{"compound": "Co2Ag3Cu3", "space_group": "Amm2", "method": "MACE-MPA-0 (machine-learned potential)", "volume per atom [Å^3/atom]": 14.1}
{"compound": "C15 CaIr2", "method": "PBEsol", "volume per atom [Å^3/atom]": 17.5}
{"compound": "Sc4AsTe4", "space_group": "C2/m", "method": "HSE06", "volume per atom [Å^3/atom]": 26.2}
{"compound": "MoNi2Si2", "space_group": "I4/mmm", "method": "SevenNet-l3i5 (machine-learned potential)", "volume per atom [Å^3/atom]": 12.8}
{"compound": "Lu3ScSb4", "space_group": "Pm-3m", "method": "LDA", "volume per atom [Å^3/atom]": 25.4}
{"compound": "K3SF", "space_group": "Pm-3m", "method": "PET-OMat-S (machine-learned potential)", "volume per atom [Å^3/atom]": 26.5}
{"compound": "Cd3S2Te", "space_group": "Cm", "system": "ordered P1 structure", "method": "PBEsol", "remark": "doubtful: it relaxed to a cell whose proportions differ from the given one's by over 8%", "volume per atom [Å^3/atom]": 27.7}
{"compound": "Ga3PAsSb", "space_group": "P3m1", "system": "+2% uniaxial strain along [0001]", "method": "PBEsol", "volume per atom [Å^3/atom]": 24.0}
{"compound": "AuSbTe2", "space_group": "Cmmm", "method": "PBEsol", "volume per atom [Å^3/atom]": 26.1}
{"compound": "In2Se5", "space_group": "Cc", "method": "r²SCAN+D3(BJ)", "volume per atom [Å^3/atom]": 27.8}
{"compound": "ScCo2", "space_group": "Fd-3m", "experiment": "volume 13.63 Å³/atom (diffraction)", "method": "LDA", "remark": "doubtful", "volume per atom [Å^3/atom]": 12.3}
{"compound": "C20H16Br2", "space_group": "P-1", "experiment": "volume 10.60 Å³/atom (133 K, diffraction)", "method": "r²SCAN+D3(BJ)", "volume per atom [Å^3/atom]": 10.3}